DFT results

Experimentally, unstrained Zn2GeO4 (R-3) has a highest zone-centre phonon of 802 cm⁻¹ (micro-Raman).
Task: estimate the PBEsol result for rhombohedral zinc germanate ([0001] axis strained uniaxially by -3%) (remark: without LO-TO splitting).
Answer: highest zone-center phonon frequency 779 cm-1

Q: What does rVV10 give for α-tetrathiafulvalene (C6H4S4) (P21/c) (at 6 GPa) (remark: without LO-TO splitting)?
A: The highest zone-center phonon frequency is 3181 cm-1.

Q: What does MACE-MPA-0 (machine-learned potential) give for Cd2PbSe2Te (P3m1, #156) (remark: without LO-TO splitting)?
A: The highest zone-center phonon frequency is 149 cm-1.

Task: estimate the PBEsol result for In2MgSrZn2 (P-3m1, #164) (remark: without LO-TO splitting).
Answer: highest zone-center phonon frequency 182 cm-1

Task: estimate the PBEsol result for LaAgSb (P63/mmc) (remark: without LO-TO splitting).
Answer: highest zone-center phonon frequency 156 cm-1

Task: estimate the PBEsol result for OsPt3Si4Y2 (P-4m2, #115) (remark: without LO-TO splitting).
Answer: highest zone-center phonon frequency 453 cm-1

Task: estimate the SevenNet-0 (machine-learned potential) result for LiNaO6Ta2 (Amm2, #38) (remark: without LO-TO splitting).
Answer: highest zone-center phonon frequency 869 cm-1

Task: estimate the PET-OMat-S (machine-learned potential) result for Hf2N6V3Zr (P-62m, #189) (remark: without LO-TO splitting).
Answer: highest zone-center phonon frequency 645 cm-1

Task: estimate the PBEsol result for C4MoZr3 (R-3m, #166) (remark: without LO-TO splitting).
Answer: highest zone-center phonon frequency 665 cm-1

Task: estimate the MACE-MPA-0 (machine-learned potential) result for Br2NaO4Sb3 (Amm2, #38) (remark: without LO-TO splitting).
Answer: highest zone-center phonon frequency 536 cm-1

Q: What does rigid-ion Morse (force field) give for Ba6O8Sn (Fm-3m, #225) (remark: without LO-TO splitting)?
A: The highest zone-center phonon frequency is 582 cm-1.

Task: estimate the HISS result for Ca6Al2O (Fm-3m) (remark: without LO-TO splitting).
Answer: highest zone-center phonon frequency 311 cm-1

Task: estimate the r2SCAN+D3(BJ) result for C20H10N2 (P-1) (remark: without LO-TO splitting).
Answer: highest zone-center phonon frequency 3215 cm-1

Q: What does PET-OMat-S (machine-learned potential) give for CoHf8 (I4/mmm, #139) (remark: without LO-TO splitting)?
A: The highest zone-center phonon frequency is 145 cm-1.

Task: estimate the PBEsol result for LaLi2O6Ru (Fm-3m, #225) (remark: without LO-TO splitting).
Answer: highest zone-center phonon frequency 826 cm-1

Q: What does MACE-MPA-0 (machine-learned potential) give for HfTi2B4 (Immm) (remark: without LO-TO splitting)?
A: The highest zone-center phonon frequency is 692 cm-1.

Task: estimate the SevenNet-0 (machine-learned potential) result for CaPTeY (R3m, #160) (remark: without LO-TO splitting).
Answer: highest zone-center phonon frequency 240 cm-1

Task: estimate the PET-OMat-S (machine-learned potential) result for AlCaIrTi (P4/nmm, #129) (remark: without LO-TO splitting).
Answer: highest zone-center phonon frequency 340 cm-1

Q: What does r²SCAN give for Fe2Pt7 (Fmmm, #69) (remark: without LO-TO splitting)?
A: The highest zone-center phonon frequency is 223 cm-1.

Q: What does SevenNet-l3i5 (machine-learned potential) give for Ir3Ni3W2 (P-6m2, #187) (remark: without LO-TO splitting)?
A: The highest zone-center phonon frequency is 242 cm-1.

Task: estimate the PBEsol result for AsGaS4 (I-4, #82) (remark: without LO-TO splitting).
Answer: highest zone-center phonon frequency 400 cm-1

Q: What does PET-OMAD-S (machine-learned potential) give for Bi3In3Pd (I4mm, #107) (remark: without LO-TO splitting)?
A: The highest zone-center phonon frequency is 121 cm-1.

Task: estimate the r²SCAN result for CaHgPH (R-3m) (remark: without LO-TO splitting).
Answer: highest zone-center phonon frequency 1185 cm-1

Task: estimate the GFN1-xTB (tight binding) result for BrCl2Cu4I (I-4, #82) (remark: without LO-TO splitting).
Answer: highest zone-center phonon frequency 238 cm-1

Q: What does MACE-MPA-0 (machine-learned potential) give for Nb3Ta5 (P4/mmm) (remark: without LO-TO splitting)?
A: The highest zone-center phonon frequency is 187 cm-1.

Task: estimate the PET-OMAD-S (machine-learned potential) result for Cd2ClSb (R3m, #160) (remark: without LO-TO splitting).
Answer: highest zone-center phonon frequency 188 cm-1

Task: estimate the MACE-MPA-0 (machine-learned potential) result for Ba2IrZnS6 (Fm-3m) (remark: without LO-TO splitting).
Answer: highest zone-center phonon frequency 323 cm-1

Q: What does MACE-MPA-0 (machine-learned potential) give for Cu4Zn3 (I4/mmm) (remark: without LO-TO splitting)?
A: The highest zone-center phonon frequency is 199 cm-1.

Task: estimate the MACE-MPA-0 (machine-learned potential) result for Cu4Fe3 (R3, #146) (remark: without LO-TO splitting).
Answer: highest zone-center phonon frequency 210 cm-1

Task: estimate the MACE-MPA-0 (machine-learned potential) result for KO3RbSn2 (R-3m, #166) (remark: without LO-TO splitting).
Answer: highest zone-center phonon frequency 580 cm-1

Task: estimate the PET-OMAD-S (machine-learned potential) result for As2BGa2P (Imm2, #44) (remark: without LO-TO splitting).
Answer: highest zone-center phonon frequency 612 cm-1

Q: What does PET-OMAD-S (machine-learned potential) give for InYZn2 (Cmcm, #63) (remark: without LO-TO splitting)?
A: The highest zone-center phonon frequency is 208 cm-1.